Computed values

Dion–Jacobson layered perovskite CsLaNb₂O₇
functional: GGA-PBE
volume: 16.1 Å³ per atom
measured: volume 15.49 Å³/atom (296 K, diffraction)

Y₃Au₄In₅ (P4̄3m)
functional: r²SCAN
net moment: 0.00 μB per atom

hexagonal Gd(OH)₃
functional: r2SCAN+rVV10
density: 5.60 g/cm³
energy above competing phases: -37 meV/atom
cohesive energy: 4.95 eV/atom
measured: density 5.56 g/cm³

LiAgPdI6 (R3)
functional: r2SCAN+rVV10
energy of formation: -0.45 eV per atom

dolomite-type MgSn(BO₃)₂
functional: r²SCAN
calculated least direct gap: 4.78 eV

Pr₂Cr₂Si₄C (Cmmm)
functional: GGA-PBE
volume: 16.5 Å³ per atom

K2LiAlAs2 (Ibam)
functional: r²SCAN
energy of formation: -0.81 eV per atom

K₂FeSe₂ (Ibam)
functional: r²SCAN
largest atomic moment: 3.36 μB
magnetisation: 0.00 T
lead of parallel spins over the best other order: -2 meV per magnetic atom